First-principles data

Formula & Space group & System & Theory & Remark & Result & measured \\
\hline
ZrTaV4 & Pmma, orthorhombic & 2 + 2 superlattice & PBEsol & - & elastic Debye temperature 222.0 K & - \\
LaGaTeSe & Pm, monoclinic & 4 + 4 superlattice & r²SCAN & - & theoretical band gap 1.5 eV & - \\
MoCo3Ni4 & I4/mmm & - & PBEsol & - & energy of formation 0.0 eV/atom & - \\
CdBr2 & - & two-dimensional (2D) nanosheet, two layers, parallel, Br over Br & r2SCAN+D3(BJ) & - & electron affinity 3.8 eV & - \\
AgInSeS & P3m1, trigonal & 3 + 3 superlattice & PET-OMat-S (machine-learned potential) & - & volume 22 Å³/atom & - \\
ordered In2Te0.5S0.5 & C2/m, monoclinic & 2 + 2 superlattice & r²SCAN & - & energy of formation -0.3 eV/atom & - \\
TaNi2 & I4/mmm & - & SevenNet-l3i5 (machine-learned potential) & - & energy of formation -0.4 eV/atom & - \\
ZrSnSSe3 & Cm & - & r²SCAN & doubtful: it includes the strain energy of another functional's geometry & energy of formation -1.0 eV/atom & - \\
CuO & P42/mmc, tetragonal & - & MACE-MPA-0 (machine-learned potential) & - & elastic constant C44 15.38 GPa; Poisson's ratio (Hill average) 0.405; longitudinal speed of sound in a polycrystal 5.327 km/s; transverse speed of sound in a polycrystal 2.129 km/s; elastic Debye temperature 321.1 K & CuO (C2/c): Poisson's ratio = 0.31 (polycrystal, measured elastic data extrapolated to full density), Debye temperature = 390 K (calorimetric, low-temperature heat capacity) \\
Cr2TiTe2Se2 & P21/m & 2 + 2 superlattice & r²SCAN & - & volume 23 Å³/atom & - \\
NbMoSe4 & P3m1, trigonal & 3 + 3 superlattice & rev-vdW-DF2 & - & density of states within about 0.4 eV of the Fermi level 0.397 states/eV per atom & - \\
cubic perovskite SrSiO3 & - & - & LDA & - & median energy of the optical transitions 11.76 eV & - \\
ZrTiS4 & C2/m & - & r2SCAN+D3(BJ) & - & mean distance from S to its 3 nearest neighbours 2.492 Å & - \\
Y3TiO & Pm-3m & - & r²SCAN & doubtful & net moment 0.6 μB/atom & - \\
InSb2Te4 & - & two-dimensional (2D) nanosheet, two layers, parallel, Te over Te & LDA & doubtful & density of states within about 0.2 eV of the Fermi level 0.528 states/eV per atom & - \\
La2PdPtGa2N2 & P-4m2, tetragonal & 1 + 1 superlattice & WC & - & theoretical band gap 0.0 eV & - \\